First-principles data

Crystal & Symmetry & System & Functional & Remark & Result & expt. \\
\hline
Ga$_6$Ir$_6$Mg & P6/mmm & - & DFT (LDA) & - & density of states within about 0.4 eV of the Fermi energy 0.625 states/eV per atom & - \\
rock-salt silver monofluoride & - & - & PBE+D4 & doubtful & density of states within about 0.2 eV of the Fermi energy 0.166 states/eV per atom & - \\
alpha-iron sesquioxide & R$\bar{3}$c & (0001) plane strained biaxially by +4.5% & rigid-ion Morse (force field) & - & atomic volume 10.0 Å³/atom & unstrained Fe2O3 (R-3c): volume = 10.04 Å³/atom (diffraction) \\
monoclinic CoGe & C2/m & - & DFT (LDA) & - & density of states within about 0.2 eV of the Fermi energy 0.549 states/eV per atom & - \\
Cd$_2$GeSiO$_6$ & R3 & - & DFT (LDA) & - & m$_e$* 0.23 m_e & - \\
Ti$_2$LaKO$_6$ & P4/mmm & +3.6% [100]/[001] shear strain & WC & - & m$_e$* 0.61 m_e & - \\
SnPbSSe & R3m & (0001) plane strained biaxially by +1.6% & DFT-PBEsol & - & strain perpendicular to the (0001) plane -1.749 % & - \\
wurtzite aluminum antimonide & P6$_3$mc & -4.5% biaxial (0001) strain at constant perpendicular cell length & GW (G0W0@PBEsol) & - & theoretical smallest direct gap 2.218 eV & AlSb (F-43m): smallest direct gap = 2.22 eV (single crystal, 300 K, p-type, electroreflectance) \\
hexagonal zinc(II) sulfide & - & +2% biaxial (0001) strain at constant perpendicular cell length & PET-MAD-S 1.6 (machine-learned potential) & - & E$_{strain}$ 8.394 meV atom⁻¹; avg. in-plane stress (+ = tension) 3.292 GPa & - \\
MgSc2HfO6 & P-3m1 & - & MACE-MPA-0 (machine-learned potential) & doubtful: it relaxed to a cell whose proportions differ from the given one's by over 8% & polycrystalline shear modulus in the Voigt-Reuss-Hill approximation 40.49 GPa; polycrystalline Young's modulus (Hill) 108.9 GPa; C$_{11}$ 233.7 GPa; C$_{12}$ 114.2 GPa; C$_{13}$ 102.4 GPa; C$_{33}$ 100.7 GPa & - \\
Zn$_3$Ca$_2$Se$_2$Te$_3$ & R3m & - & DFT-HSE06 & - & theoretical energy gap 1.37 eV & - \\
Hg2Mg3S4Se & R3m & +1% biaxial strain in the (0001) plane & DFT-PBEsol & - & strain perpendicular to the (0001) plane -1.026 % & - \\
HgZnTe2 & P-4m2 & +1.5% biaxial strain in the (110) plane & DFT-PBE & - & E$_{strain}$ 1.815 meV atom⁻¹; avg. in-plane stress (+ = tension) 0.637 GPa & - \\
TaNbP2 & Imm2 & +2.4% biaxial strain in the (010) plane, other dimensions held & SevenNet-0 (machine-learned potential) & - & lowest zone-center optical phonon frequency (negative if imaginary) 92.59 cm⁻¹ & - \\
Hf2ZrTiO8 & Pmm2 & - & revPBE & doubtful: it includes the strain energy of another functional's geometry & formation energy per atom -3.04 eV/atom & - \\
zinc metasilicate (ZnSiO$_3$) & Imm2 & (010) plane strained biaxially by -1% & PBEsol+D3 & - & theoretical smallest direct gap 2.708 eV & - \\
ZrSiC$_2$ & P6$_3$mc & - & DFT-PBE & - & directionally averaged hole effective mass (harmonic mean) 0.730 m_e & - \\
Sn$_3$PbO$_4$ & Cm & at p = 2 GPa & DFT (LDA) & - & atomic volume 16.2 Å³/atom & - \\
hafnium diselenide (HfSe$_2$) & P2$_1$/c & - & DFT-PBE & - & shortest Hf nearest-neighbour distance 2.619 Å; longest center-to-vertex distance in the Hf coordination polyhedron 2.818 Å & - \\
Cs2ZnS2 & Ibam & - & DFT (LDA) & - & atomic volume 29.4 Å³/atom & - \\
MgZn2-type Mn$_2$Th & - & - & DFT-r2SCAN & - & theoretical energy gap 0.00 eV & - \\
NiPdSi2 & P21 & at 12 GPa & r2SCAN+rVV10+SOC & - & density of states at the Fermi level 0.220 states/eV per atom & - \\
bismuth triselenide (Bi$_2$Se$_3$) & - & nanosheet & revPBE+D3(BJ) & - & theoretical smallest direct gap 1.309 eV & - \\
ordered GaSe$_{0.5}$S$_{0.5}$ & P3m1 & - & DFT (LDA) & - & m$_e$* 0.14 m_e & - \\